Compound, Symmetry, System, Method, Remark, top zone-centre optical mode [cm⁻¹], measured
orthorhombic CaTiN2, "Pmmn, orthorhombic", -, GGA-PBEsol, without LO-TO splitting, 830, -
triclinic CrGeF6, "P-1, triclinic", on the lattice of CuGeF6, MACE-MPA-0 (machine-learned potential), without LO-TO splitting, 605, -
orthorhombic Ti3TaNb2W3Al3, "Imm2, orthorhombic", "+2% biaxial strain in the (001) plane, other dimensions held", r2SCAN meta-GGA, without LO-TO splitting, 326, -
orthorhombic ordered Mg0.5Zn0.5Se, "Pmn21, orthorhombic", on the lattice of MgCdSe2, HSE06 hybrid DFT, without LO-TO splitting, 262, -
rhombohedral SrC6, "R-3m, rhombohedral", -, HSEsol, without LO-TO splitting, 1485, "SrC6 (P63/mmc): highest zone-centre phonon = 1501 cm⁻¹ (polycrystal, Raman)"
monoclinic ordered BaRhSi1.5Ge1.5, "C2, monoclinic", -1.5% uniaxial strain along [001], PET-OMAD-S (machine-learned potential), without LO-TO splitting, 347, -
rhombohedral KIrS2, "R3m, rhombohedral", -, r2SCAN meta-GGA, without LO-TO splitting, 348, -
Ge2Sn4Se5Te, P3m1, -0.5% biaxial strain in the (11-20) plane, SevenNet-l3i5 (machine-learned potential), without LO-TO splitting, 176, -
tetragonal Ag2AuIn, "P4/mmm, tetragonal", -, GGA-PBEsol, without LO-TO splitting, 154, -
cubic V2MoFe, "Fm-3m, cubic", -, r2SCAN meta-GGA, without LO-TO splitting, 274, -
cubic MnCo2Ge, "Fm-3m, cubic", -1.5% biaxial strain in the (001) plane, PET-OMat-S (machine-learned potential), without LO-TO splitting, 272, -
rhombohedral Ni2Ru3, "R-3m, rhombohedral", on the lattice of Ni2Cu3, GGA-PBEsol, without LO-TO splitting, 336, -